Calculated properties

Q: What does r2SCAN+rVV10 give for orthorhombic CsThTe4 (Cmcm, #63)?
A: The volume per atom is 40.9 Å³ per atom.

Task: estimate the r2SCAN result for hexagonal Li7MgB7 (P-6m2, #187).
Answer: volume per atom 10.3 Å³ per atom

Q: What does r2SCAN give for monoclinic Nb2Se3 (P21/m, #11)?
A: The volume per atom is 20.6 Å³ per atom.
In the lab, Nb2Se3 (P21/m) shows a volume of 20.02 Å³/atom (diffraction).

Q: What does r2SCAN give for cubic Ba2YIrO6 (Fm-3m, #225)?
A: The volume per atom is 14.6 Å³ per atom.

Q: What does r2SCAN give for Ni4B3 (C2/c)?
A: The volume per atom is 8.3 Å³ per atom.
In the lab, Ni4B3 (C2/c) shows a volume of 8.52 Å³/atom (diffraction).

Q: What does r2SCAN give for orthorhombic SrCaPd2H4 (Pmma, #51)?
A: The volume per atom is 13.0 Å³ per atom.

Task: estimate the r2SCAN result for KIrAs (P4/nmm).
Answer: volume per atom 28.7 Å³ per atom

Q: What does r2SCAN+rVV10 give for tetragonal LiSnSb2 (P4/mmm, #123)?
A: The volume per atom is 24.9 Å³ per atom.

Task: estimate the vdW-DF-cx result for orthorhombic indium oxide bromide (Pmmn, #59).
Answer: volume per atom 21.7 Å³ per atom

Q: What does r2SCAN give for trigonal PdIn2Te3 (P-3m1, #164)?
A: The volume per atom is 26.9 Å³ per atom.

Task: estimate the rev-vdW-DF2 result for rhombohedral SrSn2As2 (R-3m, #166).
Answer: volume per atom 28.1 Å³ per atom
In experiments on SrSn2As2 (R-3m), the volume is 27.27 Å³/atom (diffraction).

Q: What does r2SCAN+rVV10 give for CaY2Te4 (Fd-3m)?
A: The volume per atom is 38.0 Å³ per atom.

Q: What does r2SCAN+rVV10 give for HgZnAsO4 (P-1)?
A: The volume per atom is 15.9 Å³ per atom.

Task: estimate the r2SCAN result for hexagonal LiThPd2As2 (P63/mmc, #194).
Answer: volume per atom 18.2 Å³ per atom

Task: estimate the HSE06 result for trigonal MgZnGa4N4 (P-3m1, #164).
Answer: volume per atom 11.7 Å³ per atom

Q: What does r2SCAN give for tetragonal Li3SrCo2P3 (P4mm, #99)?
A: The volume per atom is 15.1 Å³ per atom.

Task: estimate the r2SCAN+rVV10 result for tetragonal NaSc4Se5 (I4/m, #87).
Answer: volume per atom 20.7 Å³ per atom

Q: What does r2SCAN+rVV10 give for monoclinic CsPd2As2 (C2/m, #12)?
A: The volume per atom is 25.9 Å³ per atom.

Q: What does r2SCAN+rVV10 give for Y4Ni2RuI2 (P-3m1)?
A: The volume per atom is 25.0 Å³ per atom.

Q: What does r2SCAN give for monoclinic La2C2I (C2/c, #15)?
A: The volume per atom is 24.4 Å³ per atom.

Task: estimate the r2SCAN result for NaAlO2 (I-42d).
Answer: volume per atom 12.1 Å³ per atom

Task: estimate the PBE result for rhombohedral LuCuHgSe3 (R3m, #160).
Answer: volume per atom 25.3 Å³ per atom

Q: What does HSE06 give for hexagonal ZnWN2 (P63/mmc, #194)?
A: The volume per atom is 9.8 Å³ per atom.

Task: estimate the r2SCAN result for hexagonal LaAuSb (P63/mmc, #194).
Answer: volume per atom 27.1 Å³ per atom
Experiment gives it a volume of 26.13 Å³/atom (295 K, diffraction).